Simulation summary

LaPdGa (space group C2/m) | DFT-r2SCAN | mean distance from the Pd site to its 10 nearest neighbours 3.046 Å
CaMgSF2 (space group P4mm) | PET-MAD-S 1.6 (machine-learned potential) | elastic constant C44 24.26 GPa | Poisson's ratio (Hill average) 0.315 | longitudinal speed of sound in a polycrystal 6.374 km/s | transverse speed of sound in a polycrystal 3.316 km/s | elastic Debye temperature 437.2 K
MgSnAs2 (space group Pna21) | DFT-PBEsol | transverse speed of sound in a polycrystal 2.170 km/s | elastic Debye temperature 239.6 K
Cu2TeF6 (space group P-31m) | DFT-HSE06 | volume 14.1 Å³ per atom
CdGeTeO6 (space group P312) | MS0 | mean electron effective mass 0.27 electron masses
Zr4Ta4AgAu3 (space group I4mm) | rVV10 (remark: doubtful: it includes the strain energy of another functional's geometry) | energy of mixing from ZrTaAg and ZrTaAu in the P4/nmm structure -3.373 meV/atom
Ta2TiN3 (space group P-62c) | DFT-PBEsol | resistivity at 300 K 21.5 μΩ cm
SrAg5 (space group F-43m), at 1.5 GPa | DFT-r2SCAN | volume 20.4 Å³ per atom [lab value: SrAg5 (P6/mmm) at ambient pressure: volume 21.47 Å³/atom (diffraction)]
SrMg2P2O8 (space group R-3) | DFT (LDA) (remark: doubtful: it includes the strain energy of another functional's geometry) | formation energy -3.08 eV per atom
FeCoSn2Si2 (space group C2) | DFT-HSE06 | volume 14.8 Å³ per atom
InAlBi2 (space group P-4m2) | DFT-HSE06 | theoretical band gap 0.00 eV
Zr2PdSi2 (space group Immm) | DFT-HSE06 | formation energy -1.06 eV per atom
Ba2Sr2Ti2Se5S3 (space group P1) | DFT-HSE06 | mean distance from Se to its nearest neighbour 2.376 Å
Sc2CrAuC (space group P4/mmm), at 4 GPa | DFT-r2SCAN | lowest optical phonon at the zone centre (negative if imaginary) 81.84 cm⁻¹
3R-Lu2CCl2 | optB88-vdW | volume 20.0 Å³ per atom
Pt2CuAl (space group Fm-3m) | EAM (force field) | lowest optical phonon at the zone centre (negative if imaginary) 104.2 cm⁻¹
Mg2HgZn3S6 (space group P3m1) | SevenNet-l3i5 (machine-learned potential) | lowest optical phonon at the zone centre (negative if imaginary) 26.24 cm⁻¹
ordered RbCl0.25Br0.75 (space group Pm-3m), +1.2% uniaxial strain along [110] | BEEF-vdW | lowest optical phonon at the zone centre (negative if imaginary) 28.05 cm⁻¹
W2SiC (space group Imm2) | DFT-r2SCAN | density of states within about 0.4 eV of the Fermi level 0.263 states/eV per atom | highest zone-centre vibration of the computed cell 608.4 cm⁻¹ | energy of mixing from WC and WSi in the P-6m2 structure 419.2 meV/atom
Cs2NaCdF6 (space group Fm-3m), at 4 GPa | DFT-r2SCAN (remark: without LO-TO splitting) | highest zone-center phonon frequency 436 cm⁻¹
Mg6GeO8 (space group Fm-3m) | DFT-PBEsol | theoretical smallest direct gap 4.265 eV
Ba2SnS4 (space group Ama2) | DFT-HSE06 | density 4.021 g/cm³ | mean distance to the nearest neighbour 2.581 Å | lattice constant a 10.40 Å | lattice constant b 10.90 Å | lattice constant c 7.605 Å | mean distance from Ba to its 7 nearest neighbours 3.295 Å [lab value: Ba2SnS4 (α, modified β-K2SO4 type, P21/c): density 4.09 g/cm³]
MoRu5Si4 (space group P4/mmm) | r2SCAN+SOC (remark: doubtful) | density of states within about 0.2 eV of the Fermi level 0.231 states/eV per atom
Cs2RbWO3F3 (space group R3) | DFT-PBEsol (remark: doubtful) | hole mass (harmonic mean over directions) 5.361 m_e